1. SnSi2CGe2 in Imm2, orthorhombic, -2.4% biaxial strain in the (010) plane: DFT (PBE) calculated band gap Eg 0.00 eV
2. ordered MgGe0.5Si0.5N2 in P2_1, monoclinic, -1% biaxial strain in the (010) plane: PBE0@PBE calculated band gap Eg 5.70 eV
3. CuZn2GaSe4 in I-42m, tetragonal, on the lattice of CuCd2GaSe4: DFT (r2SCAN) calculated band gap Eg 0.50 eV
4. ordered Zr0.8Hf0.2O2 in R-3m, rhombohedral, at 12 GPa: r2SCAN+D3(BJ) calculated band gap Eg 4.08 eV
5. Zn2CdO3 in Cmc2_1, orthorhombic, +1% biaxial strain in the (001) plane: HSE06@PBE calculated band gap Eg 1.83 eV
6. cubic perovskite sodium tantalate, +3% biaxial strain in the (001) plane, other dimensions held: GW (G₀W₀@PBE) calculated band gap Eg 3.30 eV; vs expt.: unstrained NaTaO3 (perovskite, Pnma): band gap = 4.0 eV (approximate)
7. CuGaSTe in Aem2, orthorhombic: optB86b-vdW calculated band gap Eg 0.00 eV
8. SnSSe, two-dimensional crystal: DFT (PBEsol) calculated band gap Eg 0.90 eV
9. Ce2SbO2 in I4/mmm, tetragonal: DFT (PBEsol) calculated band gap Eg 0.00 eV
10. monoclinic InSe in C2/m: PBE+D3(BJ) calculated band gap Eg 0.54 eV; vs expt.: InSe (phase not stated): band gap = 1.2 eV
11. BaNiSe2 in R-3m, rhombohedral, +2% biaxial strain in the (0001) plane, other dimensions held: optB88-vdW calculated band gap Eg 0.46 eV
12. 3C-silicon carbide, +0.75% uniaxial strain along [110]: GW (G₀W₀@PBEsol) calculated band gap Eg 2.17 eV; vs expt.: unstrained SiC (cubic 3C zincblende, F-43m): band gap = 2.4 eV
13. ordered Ga0.5Al0.5P0.75As0.25 in Amm2, orthorhombic, +5.4% shear strain between [001] and [010]: GW (G₀W₀@PBE) calculated band gap Eg 1.70 eV
14. TiOCl, sheet, on the lattice of VOCl: HSEsol calculated band gap Eg 0.00 eV
15. SnWO5 in I4mm, at 9 GPa: DFT (PBEsol) calculated band gap Eg 2.05 eV
16. SnPtS2Se2 in P3m1, trigonal: HSE06@PBE calculated band gap Eg 0.81 eV